First-principles data

1. ordered GaTe₀.₅Se₀.₅ (R3m, No. 160): r2SCAN+rVV10 (remark: doubtful: it includes the strain energy of another functional's geometry) formation enthalpy -0.51 eV/atom
2. paraelectric SbSI (Pnma): rev-vdW-DF2 calculated bandgap 1.52 eV; vs lab value: band gap 1.88 eV